Na2CuCaYS4 [#111] was studied in PET-OMAD-S (machine-learned potential), where its Debye temperature from elastic constants equals 269.4 K.
Se_O in scheelite lutetium orthovanadate (12.5% Se doping) was studied in HSE06, where its calculated largest energy gap near the Fermi level equals 2.485 eV and its calculated E_LUMO − E_HOMO equals 2.485 eV. Measurements on undoped LuVO4 (I41/amd) find a band gap of 3.79 eV (normal-incidence reflectance maximum).
Within HSE06, the (0001) facet of LaLuO3 (lanthanum lutetium oxide) [#148] (10.2 Å thick layer) is found to have an ionization energy of 3.5 eV.
Within r2SCAN, the (110) surface of MnCu2In [Fm-3m] (4.3 Å film) is found to have a mean NN distance of 2.626 angstrom, a height difference between the highest and lowest nuclei in the film of 2.679 angstrom and a smallest interatomic separation of 2.602 angstrom.
The (100) facet of Ag2Se (silver selenide) [#62] (10.5 Å thick layer) was studied in PBEsol (remark: doubtful: the cells may differ in a second way, such as a distortion that only some of them made, so their differences needn't come from the stated change), where its ionization energy equals 5.3 eV.
Cl_O (site 1 of 2) in Mg2FeTaO6 [#146] (16.7% Cl doping) was studied in HSE06 (remark: not the ground state; doubtful), where its calculated largest energy gap near the Fermi level equals 3.530 eV.
Sr2Cu [I4/mmm] was studied in PET-OMAD-S (machine-learned potential), where its elastic stiffness coefficient c44 equals 10.54 GPa, its Hill-averaged Poisson ratio equals 0.255, its longitudinal wave velocity of the polycrystalline aggregate equals 3.043 km/s, its transverse elastic wave velocity in the polycrystal equals 1.745 km/s and its Debye temperature from elastic constants equals 179.3 K.
Cu_Au in Mg3Au [#185] (1/6 substitution) was studied in r2SCAN, where its D(E) averaged from about 0.4 eV below to about 0.4 eV above E_F equals 0.296 states/eV per atom.